Computed values

* Cs₆AuCuO₂ (P6̄m2, no. 187): DFT-PBEsol a-axis lattice constant 7.765 angstrom, unit-cell edge length c 7.014 angstrom, density 4.942 g/cm^3, average nearest-neighbour interatomic distance 2.998 angstrom
* LaYCu2Sb4 (P4mm): DFT (r2SCAN) a-axis lattice constant 4.315 angstrom, unit-cell edge length c 10.31 angstrom, density 7.281 g/cm^3, average nearest-neighbour interatomic distance 2.897 angstrom, shortest Y nearest-neighbour distance 3.198 angstrom, maximum distance from Y to its first-shell neighbors 3.303 angstrom
* LiCuInS3 (Imm2), at 3 GPa: DFT-PBE a-axis lattice constant 3.500 angstrom, length of lattice vector b 4.456 angstrom, unit-cell edge length c 14.06 angstrom, density 4.261 g/cm^3, average nearest-neighbour interatomic distance 2.371 angstrom, shortest Cu nearest-neighbour distance 2.237 angstrom
* Li₂TiGeO₅ (P4/nmm, no. 129): DFT-PBEsol a-axis lattice constant 6.608 angstrom, unit-cell edge length c 4.420 angstrom, density 3.688 g/cm^3, average nearest-neighbour interatomic distance 1.808 angstrom, shortest Ge nearest-neighbour distance 1.756 angstrom, maximum distance from Ge to its first-shell neighbors 1.756 angstrom; vs measured: a = 6.611, c = 4.437 Å (X-ray powder diffraction)
* MgPbS₂ (Pmmn, no. 59), -2% uniaxial strain along [100]: DFT-PBEsol a-axis lattice constant 3.763 angstrom, length of lattice vector b 5.701 angstrom, unit-cell edge length c 8.034 angstrom, density 5.696 g/cm^3, average nearest-neighbour interatomic distance 2.640 angstrom, shortest S nearest-neighbour distance 2.571 angstrom
* ScBi₂FeO₆ (R3, no. 146): DFT-PBEsol a-axis lattice constant 5.644 angstrom, unit-cell edge length c 14.07 angstrom, density 7.891 g/cm^3, average nearest-neighbour interatomic distance 2.060 angstrom
* WMoSe4 (P-6m2): PBE+D3(BJ) a-axis lattice constant 3.279 angstrom, unit-cell edge length c 12.76 angstrom, density 8.326 g/cm^3, average nearest-neighbour interatomic distance 2.532 angstrom
* VTi₃Si₄ (Pmmm, no. 47): DFT-PBEsol a-axis lattice constant 3.500 angstrom, length of lattice vector b 4.184 angstrom, unit-cell edge length c 7.519 angstrom, density 4.628 g/cm^3, average nearest-neighbour interatomic distance 2.555 angstrom, shortest V nearest-neighbour distance 2.539 angstrom
* Y₉Sc₂InN₁₂ (C2/m, no. 12), +2% uniaxial strain along [001]: DFT-PBE a-axis lattice constant 5.904 angstrom, length of lattice vector b 10.23 angstrom, unit-cell edge length c 11.51 angstrom, density 5.699 g/cm^3, average nearest-neighbour interatomic distance 2.383 angstrom, shortest In nearest-neighbour distance 2.422 angstrom
* BiSbTe3, sheet: DFT-PBEsol a-axis lattice constant 4.281 angstrom, average nearest-neighbour interatomic distance 3.033 angstrom, out-of-plane distance between the outermost atoms 7.424 angstrom, shortest Te nearest-neighbour distance 2.982 angstrom, maximum distance from Te to its first-shell neighbors 3.219 angstrom
* MgAl₂CSi (P3m1, no. 156), at 3 GPa: DFT (r2SCAN) a-axis lattice constant 3.693 angstrom, unit-cell edge length c 6.195 angstrom, density 2.687 g/cm^3, average nearest-neighbour interatomic distance 2.254 angstrom
* Sb₂AsPO₁₀ (C2, no. 5), -1.5% uniaxial strain along [001]: DFT-PBE a-axis lattice constant 6.843 angstrom, length of lattice vector b 8.496 angstrom, unit-cell edge length c 7.081 angstrom, density 4.539 g/cm^3, average nearest-neighbour interatomic distance 1.719 angstrom, shortest P nearest-neighbour distance 1.553 angstrom
* FePdNi (Imm2, no. 44), -2% uniaxial strain along [010]: DFT-PBEsol a-axis lattice constant 2.649 angstrom, length of lattice vector b 3.431 angstrom, unit-cell edge length c 8.064 angstrom, density 10.01 g/cm^3, average nearest-neighbour interatomic distance 2.512 angstrom, shortest Fe nearest-neighbour distance 2.472 angstrom
* Pt₁₀Tl₂AsP (Pmmm, no. 47), -1.6% uniaxial strain along [100]: DFT-PBEsol a-axis lattice constant 3.925 angstrom, length of lattice vector b 7.141 angstrom, unit-cell edge length c 8.052 angstrom, density 18.14 g/cm^3, average nearest-neighbour interatomic distance 2.546 angstrom, shortest Pt nearest-neighbour distance 2.415 angstrom
* ZrTiSi₄ (Amm2, no. 38): DFT-PBEsol a-axis lattice constant 3.608 angstrom, length of lattice vector b 3.594 angstrom, unit-cell edge length c 14.01 angstrom, density 4.596 g/cm^3, average nearest-neighbour interatomic distance 2.528 angstrom
* Lu2ScInN4 (I-4m2): DFT-PBEsol a-axis lattice constant 4.647 angstrom, unit-cell edge length c 9.266 angstrom, density 9.388 g/cm^3, average nearest-neighbour interatomic distance 2.283 angstrom, shortest Sc nearest-neighbour distance 2.261 angstrom, maximum distance from Sc to its first-shell neighbors 2.324 angstrom
* LuFeGe (Pnma, no. 62): DFT-PBE a-axis lattice constant 6.837 angstrom, length of lattice vector b 4.142 angstrom, unit-cell edge length c 7.269 angstrom
* strontium metaniobate (SrNb₂O₆) (P4/mmm, no. 123), +2.25% biaxial strain in the (001) plane: DFT-PBEsol a-axis lattice constant 4.013 angstrom, unit-cell edge length c 7.866 angstrom, density 4.843 g/cm^3, average nearest-neighbour interatomic distance 2.058 angstrom, shortest Sr nearest-neighbour distance 2.714 angstrom, maximum distance from Sr to its first-shell neighbors 2.837 angstrom; vs measured: unstrained SrNb2O6 (monoclinic, P21/c): density 5.11 g/cm³ (298 K)
* PbSc₂ZrO₆ (R32, no. 155): DFT-PBEsol a-axis lattice constant 5.647 angstrom, unit-cell edge length c 13.76 angstrom, density 6.349 g/cm^3, average nearest-neighbour interatomic distance 2.051 angstrom, shortest Sc nearest-neighbour distance 2.026 angstrom, maximum distance from Sc to its first-shell neighbors 2.169 angstrom
* SiSn (I4̄m2, no. 119): DFT-PBEsol a-axis lattice constant 5.299 angstrom, unit-cell edge length c 2.990 angstrom, density 5.806 g/cm^3, average nearest-neighbour interatomic distance 2.753 angstrom
* HfSnS₄, two-dimensional crystal: DFT (r2SCAN) a-axis lattice constant 3.644 angstrom, length of lattice vector b 6.390 angstrom, average nearest-neighbour interatomic distance 2.547 angstrom, out-of-plane distance between the outermost atoms 2.898 angstrom
* CsRb₂CoF₅ (P4/mbm, no. 127): PBE+U a-axis lattice constant 7.697 angstrom, unit-cell edge length c 6.503 angstrom
* gallium-I: DFT-PBEsol a-axis lattice constant 4.548 angstrom, unit-cell edge length c 4.476 angstrom, density 5.962 g/cm^3, average nearest-neighbour interatomic distance 2.492 angstrom, shortest Ga nearest-neighbour distance 2.492 angstrom, maximum distance from Ga to its first-shell neighbors 2.791 angstrom; vs measured: a = 4.523, b = 7.661, c = 4.524 Å (diffraction, on the paper's own axes), density 5.91 g/cm³ (complex, 298 K)
* Si₃C₂Ge (I4̄m2, no. 119), +1.6% uniaxial strain along [110]: DFT-PBEsol a-axis lattice constant 3.279 angstrom, unit-cell edge length c 14.75 angstrom, density 3.789 g/cm^3, average nearest-neighbour interatomic distance 1.995 angstrom, shortest Ge nearest-neighbour distance 2.318 angstrom, maximum distance from Ge to its first-shell neighbors 2.318 angstrom
* Co4NiAl5 (P4/m), -3.6% biaxial strain in the (001) plane: DFT-PBE a-axis lattice constant 6.187 angstrom, unit-cell edge length c 3.030 angstrom, density 6.146 g/cm^3, average nearest-neighbour interatomic distance 2.467 angstrom, shortest Al nearest-neighbour distance 2.462 angstrom, maximum distance from Al to its first-shell neighbors 3.030 angstrom
* MgTmMnSn₂ (P4/nmm, no. 129): DFT-PBE a-axis lattice constant 4.367 angstrom, unit-cell edge length c 25.35 angstrom
* Cs₄TiGeCl₁₂ (R3̄m, no. 166): DFT-PBE a-axis lattice constant 7.496 angstrom, unit-cell edge length c 36.70 angstrom, density 3.006 g/cm^3, average nearest-neighbour interatomic distance 2.665 angstrom, shortest Cl nearest-neighbour distance 2.340 angstrom, maximum distance from Cl to its first-shell neighbors 2.366 angstrom
* MnFe₄SiP₂ (I4/mcm, no. 140): DFT-PBE a-axis lattice constant 5.975 angstrom, unit-cell edge length c 10.14 angstrom
* SnWO5 (Cc), -3% uniaxial strain along [010]: DFT (r2SCAN) a-axis lattice constant 13.10 angstrom, length of lattice vector b 4.704 angstrom, unit-cell edge length c 5.589 angstrom, density 7.642 g/cm^3, average nearest-neighbour interatomic distance 1.875 angstrom, shortest Sn nearest-neighbour distance 1.947 angstrom
* Bi₂Se (P3̄m1, no. 164): PBE+D3(BJ) a-axis lattice constant 4.174 angstrom, unit-cell edge length c 24.05 angstrom, density 9.096 g/cm^3, average nearest-neighbour interatomic distance 3.017 angstrom
* Eu3Rh2Si2 (Pbcm): PBE+U a-axis lattice constant 6.032 angstrom, length of lattice vector b 7.897 angstrom, unit-cell edge length c 13.56 angstrom
* TaMoSSe₃ (P3m1, no. 156), -1% biaxial strain in the (0001) plane: PBE+D3(BJ) a-axis lattice constant 3.289 angstrom, unit-cell edge length c 12.52 angstrom, density 7.725 g/cm^3, average nearest-neighbour interatomic distance 2.511 angstrom, shortest Ta nearest-neighbour distance 2.450 angstrom, maximum distance from Ta to its first-shell neighbors 2.582 angstrom